compound  space group  system  experimental value  method  remark  result
rhombohedral Ti₅RuAlC₃  R3m  uniaxially strained by +3% along [0001], zero transverse strain  -  DFT (LDA)  -  density of states within about 0.2 eV of the Fermi level 0.462 states/eV per atom; energy relative to the unstrained cell 11.64 meV/atom; uniaxial stress, positive in tension 9.764 GPa
Ta3Mn3Sb2  Pmm2  +1.2% biaxial strain in the (010) plane  -  DFT (PBE)  -  density of states within about 0.2 eV of the Fermi level 0.654 states/eV per atom; spin polarisation near the Fermi level 30.57 %; largest spin moment on one atom 2.439 μB; energy relative to the unstrained cell 4.581 meV/atom; mean in-plane stress, positive in tension 3.601 GPa
As4Se4BrClI2  -  sheet, +0.75% uniaxial strain along a shortest lattice vector  -  DFT (PBEsol)  -  lattice constant a 3.846 Å; lattice constant b 9.773 Å; mean distance to the nearest neighbour 2.558 Å; height between the outermost atoms 6.964 Å; shortest distance from Se to its first shell of neighbours 2.419 Å; longest distance from Se to its first shell of neighbours 2.654 Å
cubic LaAlO3  Pm-3m  +0.8% biaxial strain in the (001) plane  unstrained LaAlO3 (Pm-3m): volume 11.11 Å³/atom (diffraction)  DFT (PBEsol)  -  volume 10.8 Å³/atom
monoclinic GaAl₃N₄  Pm  (010) in-plane biaxial strain of -1%  -  MACE-MPA-0+D3(BJ) (machine-learned potential)  -  energy relative to the unstrained cell 2.305 meV/atom; mean in-plane stress, positive in tension -3.430 GPa
KCoFeF6  P321  -  -  PBE+U  -  formation energy -2.67 eV/atom
YPb2TaO6  P4/mmm  -  -  DFT (PBE)  -  formation energy -2.22 eV/atom
cubic HfTe₂  Fd-3m  -  -  DFT (PBE)  doubtful: it includes the strain energy of another functional's geometry  formation energy -0.79 eV/atom
orthorhombic Ge₂NI  Pmn2₁  -  -  DFT (LDA)  -  formation energy -0.18 eV/atom
trigonal Cu₂InGaO₄  P-3m1  +2.4% [1-100] uniaxial strain  -  hybrid DFT (HSE06)  -  computed smallest direct gap 2.969 eV
orthorhombic Mo₃WS₈  Pmm2  -  -  vdW-DF-C09  without LO-TO splitting  highest zone-center phonon frequency 466 cm-1
orthorhombic Mo₂S₃Te  Imm2  at a pressure of 2 GPa  -  PBE+D3(BJ)  -  longest distance from Te to its first shell of neighbours 2.697 Å; change in volume -3.684 %
cubic WTaFe₂  Fm-3m  -  -  EAM (force field)  -  bulk modulus 226 GPa
cubic PbTiO₃  Pm-3m  -  -  GW (G0W0@LDA)  -  computed band gap 2.81 eV
CoCuTe4  P21/c  +3% biaxial strain in the (001) plane  -  DFT (LDA)  -  density of states within about 0.4 eV of the Fermi level 0.454 states/eV per atom; energy relative to the unstrained cell 22.02 meV/atom; mean in-plane stress, positive in tension 5.211 GPa
B1-MoN  -  -  -  revPBE  -  density of states within about 0.2 eV of the Fermi level 0.813 states/eV per atom